BeSeO4 in I-4 by r2SCAN meta-GGA -> minimum optical phonon frequency ω_min at the Γ point (imaginary modes negative) 177.8 cm^-1, average κL at 300 K 19.08 W/(m·K), κL (⊥ c, 300 K) 20.38 W/(m·K), c-axis lattice thermal conductivity at 300 K 16.48 W/(m·K), average κL at 300 K (isotopically pure) 19.42 W/(m·K)
Nb₄Hf₂CN₅ in P3m1 by PET-MAD-S 1.6 (machine-learned potential) -> K0 242 GPa
LuBaO₆Br in P312, at 3 GPa by r²SCAN+D3(BJ)-ATM (remark: without LO-TO splitting) -> highest-frequency Γ mode without LO–TO splitting 656 cm^-1
NbBaNO₂ in P4mm by DFT (PBEsol) -> largest normal-mode wavenumber at the simulation cell's Brillouin-zone center 905.8 cm^-1
LaCa₂S₃ in P3̄m1 by r2SCAN meta-GGA -> K0 67 GPa
CdI2-type SiS₂, -0.5% uniaxial strain along [11-20] by BEEF-vdW -> volume per atom 19.6 A^3/atom [experiment: unstrained SiS2 (I-42d): volume 21.34 Å³/atom (diffraction)]
PbCdGeO₄ in Pmc2₁ by r2SCAN meta-GGA -> volume per atom 14.0 A^3/atom
AgScLa₂ in P4mm by DFT (PBEsol) -> mean density of states in a window of roughly ±0.2 eV centred on EF 1.409 states/eV per atom, average Fermi velocity 2.623 10⁵ m/s, Hill-averaged shear modulus GH 21.67 GPa, E_Hill 54.38 GPa, C11 65.05 GPa, C12 25.18 GPa
Ga₂InY₃La₃Ge₃ in C2 by r²SCAN+SOC -> volume per atom 26.2 A^3/atom
Au₅La in P6/mmm by optB88-vdW -> calculated band gap Eg 0.00 eV
Y₂Ba₂O₅ in C2/m, -4.5% uniaxial strain along [100] by HSE06 hybrid DFT -> calculated Eg^dir 4.312 eV
V₄ZrHf₃Ge₄ in I4mm by DFT (PBEsol) -> polycrystalline P-wave velocity 5.362 km s⁻¹, vt (polycrystal) 2.924 km s⁻¹, Debye characteristic temperature from elastic data 384.0 K